Calculated properties

Within PET-OMat-S (machine-learned potential), Ti2W2AlC3 (space group No. 156) (+1.5% (0001) biaxial strain) is found to have a cell volume per atom of 12.3 A^3/atom. HfTiO4 (space group No. 12) was studied in MACE-MPA-0 (machine-learned potential), where its cell volume per atom equals 13.0 A^3/atom. In4TeSe2S (space group No. 156) was studied in LDA, where its cell volume per atom equals 28.2 A^3/atom. Within PBEsol, TiWAl6 (space group No. 12) (ε_[010] = +1.5%, uniaxial) is found to have a cell volume per atom of 15.2 A^3/atom. Ag3Sn (space group No. 221) was studied in BLYP, where its cell volume per atom equals 21.0 A^3/atom. Measurements on Ag3Sn (Pmmn) find a volume of 18.49 Å³/atom (diffraction). Within PET-OMAD-S (machine-learned potential), Pb2SrCl6 (space group No. 139) is found to have a cell volume per atom of 31.8 A^3/atom. WTaCuAl5 (space group No. 123) was studied in SevenNet-l3i5 (machine-learned potential), where its cell volume per atom equals 15.0 A^3/atom. β-cristobalite SiO2 (space group I-42d) (at 2.5 GPa) was studied in PBEsol, where its cell volume per atom equals 12.5 A^3/atom. In the lab, SiO2 (P3121) at ambient pressure shows a volume of 12.58 Å³/atom (diffraction). Ti2NbVO8 (space group Cm) (+2% biaxial strain in the (001) plane) was studied in PBEsol, where its cell volume per atom equals 12.5 A^3/atom. Within LDA, Li (space group No. 194) is found to have a cell volume per atom of 19.1 A^3/atom. As measured, it has a volume of 21.34 Å³/atom (78 K, diffraction). Within r2SCAN+rVV10, InBNP (space group No. 156) is found to have a cell volume per atom of 14.8 A^3/atom. Within PBEsol, BaCdMoWO8 (space group No. 82) is found to have a cell volume per atom of 14.3 A^3/atom. Sn9Si3O16 (space group No. 21) (-3% (001) biaxial strain) was studied in PBEsol, where its cell volume per atom equals 13.6 A^3/atom. Ni3CuAl4 (space group R-3m) (-1% biaxial strain in the (0001) plane) was studied in EAM (force field), where its cell volume per atom equals 13.2 A^3/atom. Sm2Fe3Zn3Si3 (space group No. 38) was studied in PBE, where its cell volume per atom equals 16.8 A^3/atom. HfPtSe4 (space group No. 10) (+1% (100) biaxial strain) was studied in PBE+D3(BJ), where its cell volume per atom equals 22.6 A^3/atom. Within PET-OMat-S (machine-learned potential), RuNi2 (space group No. 225) is found to have a cell volume per atom of 14.6 A^3/atom. MoSnS4 (space group No. 164) was studied in rev-vdW-DF2, where its cell volume per atom equals 20.2 A^3/atom. Within EAM (force field), W2PtNi (space group No. 47) (+0.5% (001) biaxial strain) is found to have a cell volume per atom of 15.3 A^3/atom. Nb3ZrO8 (space group No. 65) was studied in r2SCAN, where its cell volume per atom equals 10.4 A^3/atom. PbSi5C6 (space group No. 156) (-3.6% (0001) biaxial strain) was studied in PBE, where its cell volume per atom equals 11.0 A^3/atom. Pt (space group Fm-3m) was studied in GFN1-xTB (tight binding), where its cell volume per atom equals 17.3 A^3/atom. In the lab, it shows a volume of 15.08 Å³/atom (diffraction). Within PW91, Ni4GeSi (space group No. 187) (pressurized to 12 GPa) is found to have a cell volume per atom of 10.9 A^3/atom. Ni2InSb (space group No. 31) was studied in SevenNet-0 (machine-learned potential), where its cell volume per atom equals 16.6 A^3/atom.